Simulation summary

| compound | space group | case | theory | remark | average volume per atom [Å³/atom] | lab value |
|---|---|---|---|---|---|---|
| Au<sub>2</sub>In<sub>3</sub>Sn | R3m, rhombohedral | uniaxial strain ε = +1% along [1-100] | PET-OMAD-S (machine-learned potential) | - | 23.7 | - |
| skutterudite EuRu<sub>4</sub>P<sub>12</sub> | - | - | DFT-r2SCAN | - | 15.4 | - |
| SnGe<sub>3</sub>Te<sub>4</sub> | Cm, monoclinic | biaxially strained by -1.5% in the (001) plane | DFT-r2SCAN | - | 28.8 | - |
| La<sub>4</sub>LuSc<sub>3</sub>O<sub>12</sub> | P-1, triclinic | uniaxial strain ε = -1% along [001] | DFT-r2SCAN | - | 13.7 | - |
| AuScZn<sub>2</sub> | Fm-3m, cubic | - | PET-MAD-S 1.6 (machine-learned potential) | - | 16.1 | - |
| HfTiRu<sub>2</sub>O<sub>8</sub> | P2/m, monoclinic | - | DFT-PBE | - | 11.3 | - |
| BaPbS<sub>2</sub> | R-3m, rhombohedral | uniaxial strain ε = -3% along [11-20] | PET-OMAD-S (machine-learned potential) | - | 28.6 | - |
| Al<sub>2</sub>S<sub>3</sub> | R-3c, rhombohedral | - | DFT-PBE | - | 17.6 | - |
| SnPtS<sub>4</sub> | P2/m, monoclinic | biaxially strained by -2% in the (100) plane | PBE+D3(BJ) | - | 19.8 | - |
| Pb<sub>3</sub>Sb | Pm, monoclinic | - | DFT-PBEsol | - | 29.5 | - |
| 2H-Au | - | - | PET-OMAD-S (machine-learned potential) | - | 17.0 | volume 17.77 Å³/atom (diffraction) |
| NaSbTe<sub>2</sub> | P3m1, trigonal | - | DFT-r2SCAN | - | 40.0 | - |
| 3R-MoSSe | R3m | at 1 GPa | GFN1-xTB (tight binding) | doubtful: it relaxed to a cell whose proportions differ from the given one's by over 8% | 18.3 | - |
| InAlO<sub>3</sub> | R32, rhombohedral | - | PBE+D3 | - | 10.8 | - |
| CaScGa<sub>8</sub> | C2/m, monoclinic | - | PET-OMat-S (machine-learned potential) | - | 19.9 | - |
| MnOTe | Imm2, orthorhombic | - | DFT-PBEsol | - | 18.9 | - |